Task: estimate the r2SCAN result for HfCr2O5 (space group C2/c).
Answer: total magnetic moment per atom 0.8 Bohr magnetons per atom

Task: estimate the r2SCAN+rVV10 result for SbVTe4 (space group P-6m2).
Answer: total magnetic moment per atom 0.2 Bohr magnetons per atom

Task: estimate the r2SCAN result for ordered Ba0.6Sr0.4CrO3 (space group Cmmm).
Answer: total magnetic moment per atom 0.4 Bohr magnetons per atom

Q: What does LDA give for FePt (space group Pm-3m) (remark: not the ground state)?
A: The total magnetic moment per atom is 1.6 Bohr magnetons per atom.
In experiments on FePt (P4/mmm), the net moment is 1.7 μB/atom.

Q: What does PBEsol give for MnO (space group R-3m) (+2% uniaxial strain along [11-20], other dimensions held)?
A: The total magnetic moment per atom is 0.0 Bohr magnetons per atom.

Task: estimate the PBE+U result for FeCs2F4 (space group I4/mmm).
Answer: total magnetic moment per atom 0.0 Bohr magnetons per atom

Task: estimate the PBEsol result for Fe2PtPd (space group I4/mmm).
Answer: total magnetic moment per atom 1.6 Bohr magnetons per atom

Q: What does PBEsol give for Sn2Pd2Eu (space group P4/nmm) (-0.75% biaxial strain in the (100) plane)?
A: The total magnetic moment per atom is 1.4 Bohr magnetons per atom.